According to PBEsol, Cd2SeTe (I-42d) (at 1 GPa) has a calculated smallest direct gap of 0.554 eV.
At the HISS+SOC level, MgCd2HgSe4 (P3m1) shows a calculated smallest direct gap of 1.392 eV and a hole mass (harmonic mean over directions) of 0.274 m_e.
At the HSE06 level, GeSi5C6 (Pmm2) (on the lattice of SnSi5C6) shows a calculated smallest direct gap of 2.253 eV.
At the HISS level, anti-ReO3 Cu3N (+0.8% biaxial strain in the (110) plane) shows a calculated smallest direct gap of 2.029 eV, an energy relative to the unstrained cell of 0.948 meV/atom and a mean in-plane stress, positive in tension of 1.364 GPa. Experiment gives Cu3N (Pm-3m) a smallest direct gap of 2.22 eV (film, deposited at N2 flow ratio 0.7, 5.0 Pa, Tauc plot).
At the B3PW91 level, AgAlSe2 (P3m1) (-1.5% biaxial strain in the (0001) plane, other dimensions held) shows a calculated smallest direct gap of 2.239 eV. Experiment gives unstrained AgAlSe2 (I-42d) a band gap of 2.7 eV (powder, diffuse reflectance).
At the vdW-DF-cx level, HgAl2SeTe3 (P1) shows a calculated smallest direct gap of 1.325 eV.
At the HSE06 level, H4NF (P-43m) (+3% shear strain between [110] and [001]) shows a calculated smallest direct gap of 8.566 eV, an energy relative to the unstrained cell of 0.214 meV/atom and a shear stress of 0.393 GPa.
According to HSE06, SrSn2Br5Cl (Cm) (on the lattice of SrPb2Br5Cl) has a calculated smallest direct gap of 3.624 eV.
According to PBE0, Hg3SSe2 (P3m1) (-1.6% uniaxial strain along [11-20]) (remark: doubtful: the k-mesh, or the interpolation on it, may be too coarse) has a calculated smallest direct gap of 0.527 eV.
According to PBEsol, LiAsSe2 (R3m) has a calculated smallest direct gap of 1.200 eV. Experiment gives LiAsSe2 (Cc) a band gap of 1.06 eV (powder).
According to r2SCAN+D3(BJ), CuAuCdGeS3Te (P1) (at 1 GPa) has a calculated smallest direct gap of 0.812 eV.
At the evGW0@r2SCAN level, InCdGaF6 (indium cadmium gallium fluoride) (P312) (+3.6% biaxial strain in the (0001) plane) shows a calculated smallest direct gap of 5.774 eV.
According to HISS, Al5As3Sb2 (R3m) (on the lattice of Ga5As3Sb2) has a calculated smallest direct gap of 1.839 eV.
At the HSE06 level, Rb2SnCl6 (rubidium tin chloride) (P-3m1) shows a calculated smallest direct gap of 3.905 eV. In experiments on Rb2SnCl6 (Fm-3m), the optical gap is 4.42 eV (powder, diffuse reflectance).
According to LDA, Al5AsSb4 (R3m) has a calculated smallest direct gap of 0.398 eV.
According to RS-DDH, Sr2ScNbO6 (strontium scandium niobium oxide) (Fm-3m) has a calculated smallest direct gap of 4.858 eV.
According to HISS, InGa4P5 (R3m) (+2% uniaxial strain along [0001]) has a calculated smallest direct gap of 2.273 eV.
At the HSE06+D3(BJ) level, In3GaSe2S2 (R3m) (-1% biaxial strain in the (0001) plane) shows a calculated smallest direct gap of 1.702 eV, an energy relative to the unstrained cell of 1.666 meV/atom and a mean in-plane stress, positive in tension of -1.083 GPa.
According to SCAN, LaHfBiO6 (P312) has a calculated smallest direct gap of 2.332 eV.
According to vdW-DF3-opt2, K2CdZrO4 (I-4) has a calculated smallest direct gap of 3.058 eV.
At the r²SCAN level, RbKSb2F8 (C2) shows a calculated smallest direct gap of 4.921 eV.
According to LDA (VWN), HfPtS2Se2 (P-3m1) has a calculated smallest direct gap of 0.926 eV.
According to HSEsol, ZrSe2 (zirconium selenide) (P2_1/m) (on the lattice of ZrS2) has a calculated smallest direct gap of 0.929 eV. In the lab, unstrained ZrSe2 (P-3m1) shows a smallest direct gap of 1.61 eV.
At the PBEsol+D3 level, Ga7PSb6 (I-4m2) (remark: doubtful: the gap is so narrow that the bands may be crossed or inverted) shows a calculated smallest direct gap of 0.059 eV.